| crystal | symmetry | functional | volume [Å³ per atom] | observed |
|---|---|---|---|---|
| MgAu2Pb | No. 194 | DFT-r2SCAN | 22 | - |
| GdNiGe2 | No. 63 | DFT-r2SCAN | 18 | - |
| 1T-rhodium ditelluride | No. 164 | optB86b-vdW | 24 | RhTe2 (Pa-3): volume 22.27 Å³/atom (diffraction) |
| NaLiCu2F6 | No. 7 | DFT-r2SCAN | 11 | - |
| LiMnN | No. 129 | DFT-r2SCAN | 10 | - |
| SrCuCrF7 | C2/c | DFT-HSE06 | 14 | - |
| Mo4AlB3 | I4/mcm | DFT-PBE | 11 | - |
| behoite (beryllium dihydroxide) | - | DFT-PBE | 7 | volume 7.38 Å³/atom (diffraction) |
| SrPa2O6 | No. 151 | DFT-r2SCAN | 14 | - |
| eitelite Na2Mg(CO3)2 | - | r2SCAN+rVV10 | 10 | volume 10.54 Å³/atom (diffraction) |
| PrCu2Ge2 | I4/mmm | DFT-PBE | 18 | - |
| RbZnSb | P213 | DFT-r2SCAN | 33 | - |
| Li6SrNiO6 | No. 166 | DFT-PBE | 9 | - |
| Tl3CdF5 | No. 129 | r2SCAN+rVV10 | 18 | - |
| U10C2S3 | No. 164 | DFT-r2SCAN | 18 | - |
| Sr3BrClF4 | Cmmm | DFT-PBE | 20 | - |
| MgHf5OsRh4 | No. 160 | DFT-PBE | 18 | - |
| Ti2PdCu | No. 59 | DFT-PBE | 15 | - |
| Ruddlesden-Popper Ba2ZrO4 | - | DFT-HSE06 | 17 | volume 17.16 Å³/atom (diffraction) |
| ThCo3Ni2 | No. 65 | DFT-r2SCAN | 14 | - |
| Ba2Cd(BO3)2 | No. 166 | DFT-r2SCAN | 14 | - |
| Na2CoO3 | No. 63 | DFT-r2SCAN | 14 | - |
| Ru4Pt5Sb | No. 65 | DFT-r2SCAN | 15 | - |
| LaIrGa | No. 62 | DFT-r2SCAN | 21 | - |